First-principles data

We ran DFT-PBE on ilmenite-type MgGeO3 (R-3) and found that its cell volume per atom is 10.1 A^3/atom. Experimentally, MgGeO3 (R-3) has a volume of 9.67 Å³/atom (diffraction). When a Pb-for-Cr substitution (PbCr) in ordered Na0.5Li0.5CrF4 (Immm) (1 in 6) is calculated with hybrid DFT (HSE06), the calculated largest spacing between adjacent energy levels near the Fermi level is 3.344 eV, the calculated gap between the highest occupied and lowest unoccupied levels is 0.834 eV, the total spin moment per cell is 14 μ_B and the maximum site-projected spin moment is 2.412 μ_B. When the (100) surface of Al6P3Sb2As (C2) (12.3 Å film) is calculated with HSE06@PBE, the calculated bandgap is 1.51 eV. When ordered K0.25Na0.75 (Fm-3m) is calculated with DFT-PBE, the cell volume per atom is 44.5 A^3/atom. When pyrite-type CoSe2 is calculated with DFT-PBEsol, the net magnetic moment μ is 0.17 Bohr magnetons per atom. When NbCu (P63/mmc) is calculated with DFT-PBE (remark: doubtful: it includes the strain energy of another functional's geometry), the enthalpy of formation is 0.59 eV per atom. We ran DFT (r2SCAN) on a sheet of CdGeSe2 (R3m) (4 layers) (remark: doubtful) and found that its vacuum work function is 6.33 eV. When ordered Cd0.5Mg0.5Al2O4 (F-43m) is calculated with DFT-PBEsol, the cell volume per atom is 10.0 A^3/atom. We ran DFT-PBE on B4Ge (Cm) (remark: doubtful: it includes the strain energy of another functional's geometry) and found that its enthalpy of formation is 0.24 eV per atom. When a Cd-for-In substitution (CdIn) in a sheet of ordered In0.5Ga0.5O (11.1% Cd) is calculated with PBEsol+D3(BJ) (remark: doubtful), the vacuum work function is 5.33 eV. We ran DFT-PBEsol on a Zn2Al3(001) slab (C2/m) (17.9 Å film) and found that its vacuum work function is 4.26 eV. We ran DFT-PBE on a CsCl-type LiAg(110) slab (Pm-3m) (11.2 Å film) and found that its mean nearest-neighbour (NN) spacing is 2.709 Å, its vertical distance between the film's topmost and bottommost nuclei is 9.265 Å and its shortest interatomic contact is 2.645 Å.